Calculated properties

HSE06@PBE gives Cd3ZnS2Se2 (space group Pm, no. 6) (uniaxially strained by -1.5% along [010]) a theoretical energy band gap of 1.39 eV.
SevenNet-0 (machine-learned potential) gives KCuVN2 (space group P-4m2, no. 115) (uniaxial [110] strain of +2%, laterally clamped) a strain energy per atom of 2.556 meV atom⁻¹ and a σ_uniaxial (tensile > 0) of 2.644 GPa.
MACE-MPA-0 (machine-learned potential) gives MnFe2 (space group C2/m, no. 12) (uniaxially strained by +1.2% along [001]) an average volume per atom of 10.7 Å³/atom.
r2SCAN predicts that anti-Ruddlesden-Popper Ca4Sb2O (space group I4/mmm, no. 139) has an average volume per atom of 25.7 Å³/atom. In experiments on it, the volume is 25.53 Å³/atom (diffraction).
PET-OMat-S (machine-learned potential) predicts that InGaNAs (space group R3m) has an average volume per atom of 19.7 Å³/atom.
PET-OMAD-S (machine-learned potential) predicts that Mg2CdZn2O5 (space group R3m, no. 160) (+1.5% biaxial strain parallel to (10-10)) has a strain energy per atom of 3.152 meV atom⁻¹ and a half-trace of the in-plane stress tensor (compression negative) of 2.674 GPa.
MACE-MPA-0 (machine-learned potential) gives Li2NiW2O8 (space group P-1, no. 2) (-0.5% biaxial strain parallel to (010)) a strain energy per atom of 0.350 meV atom⁻¹ and a half-trace of the in-plane stress tensor (compression negative) of -1.006 GPa.
PET-OMat-S (machine-learned potential) predicts that InBN2 (space group R3m, no. 160) has a lowest Γ-point phonon frequency excluding acoustic modes (imaginary reported as negative) of 161.8 cm^-1.
SevenNet-l3i5 (machine-learned potential) predicts that CuIn3 (space group I4/mmm, no. 139) has an enthalpy of formation of 0.18 eV per atom.
PBEsol predicts that Zn2SSe (space group Cm, no. 8) has an average volume per atom of 20.8 Å³/atom.
PBEsol predicts that CsCl-type ruthenium monosilicide ((001) biaxial strain, ε_∥ = +2%, ε_⊥ = 0) has a lowest Γ-point phonon frequency excluding acoustic modes (imaginary reported as negative) of 204.5 cm^-1.
GW (G₀W₀@PBE) predicts that zinc-blende CdSe (space group F-43m) has a theoretical E_g (direct) of 1.341 eV. In experiments on it, the band gap is 1.7 eV (zincblende, 300 K).
PBE predicts that technetium mononitride (space group P63/mmc, no. 194) (+1.2% biaxial strain parallel to (0001)) has an average DOS within approximately ±0.2 eV of the Fermi level of 0.682 states/eV per atom, an avg. Fermi velocity v_F of 5.333 10⁵ m/s, a strain energy per atom of 2.260 meV atom⁻¹ and a half-trace of the in-plane stress tensor (compression negative) of 4.047 GPa.
LDA predicts that SnGe5Se2Te4 (space group Cm, no. 8) (uniaxially strained by -2% along [001]) has a theoretical E_g (direct) of 0.255 eV.
LDA predicts that In2SeS (space group P-6m2, no. 187) has an elastic modulus C13 of 14.79 GPa, an elastic modulus C33 of 39.23 GPa, an elastic modulus C44 of 9.32 GPa and a Poisson's ratio (Voigt–Reuss–Hill average) of 0.282.
MACE-MPA-0 (machine-learned potential) predicts that Zr2Rh4AlSb (space group R-3m, no. 166) has an average volume per atom of 16.8 Å³/atom.